Compound & Symmetry & Case & Method & Remark & Result & measured \\
\hline
ordered PbSe0.5Te0.5 & R-3m & (11-20) face, 6.8 Å film & LDA & - & work function 4.66 eV & - \\
ordered W0.75Mo0.25S2 & Pmm2 & Nb-for-W substitution (site 2 of 3), 1 in 6 & r²SCAN+D3(BJ) & - & substitution energy -0.87 eV & - \\
ordered Hf0.4Zr0.6S2 & C2/m & 2D slab, 2 layers & r²SCAN & - & theoretical smallest direct gap 1.517 eV & - \\
black As & - & 2D slab, 2 layers & r²SCAN & - & ionization potential 4.33 eV & - \\
TiTaSi4 & P2_1/m & (010) face, 5.3 Å film & LDA & - & surface energy 1.83 J/m² & - \\
WTiO4 & I-4m2 & - & WC & doubtful: it includes the strain energy of another functional's geometry & formation energy -2.54 eV per atom & - \\
W3MoTe8 & Pm & - & rev-vdW-DF2 & - & density of states within about 0.4 eV of the Fermi level 0.289 states/eV per atom & - \\
Mn3ZnF8 & P2/m & - & LDA & - & formation energy -2.47 eV per atom & - \\
ordered Hf0.5Ti0.5Si & P2_1/m & (010) face, 5.6 Å film & PBE & - & mean distance to the nearest neighbour 2.502 Å; distance between the film's outermost nuclei 3.974 Å; shortest distance between two atoms 2.397 Å & - \\
ZrSSe & - & 2D slab & HSE06 & - & ionization potential 6.32 eV & - \\
Ru2Pt2NiAl5 & P4mm & (110) face, 6.5 Å film & r²SCAN & doubtful: it includes the strain energy of another functional's geometry & surface energy 1.73 J/m² & - \\
MnSe & R-3m & neutral Mn vacancy, 28-atom cell & PBE & - & mean outward shift of the defect site's first shell of neighbours 0.099 Å; largest shift of a host atom 0.114 Å & - \\
TiSiC2 & P-4m2 & - & LDA & doubtful: it includes the strain energy of another functional's geometry & energy of mixing from SiC and TiC in the F-43m structure 179.7 meV/atom & - \\
ordered K0.5Na0.5Au2 & P6_3mc & - & PBEsol & - & density of states within about 0.4 eV of the Fermi level 0.241 states/eV per atom & - \\
ordered Mg0.25Zn0.75O & R-3m & N-for-O substitution (next to 6 Zn), 1 in 16 & HSEsol & doubtful & theoretical widest gap near the Fermi level 1.726 eV; net spin moment of the cell 1 μB; largest spin moment on one atom 0.530 μB & Mg0.25Zn0.75O (alloy, P63mc): band gap = 3.83 eV (film, optical absorption) \\
Mg3SSeTe & Imm2 & - & PBEsol & - & theoretical smallest direct gap 1.993 eV & - \\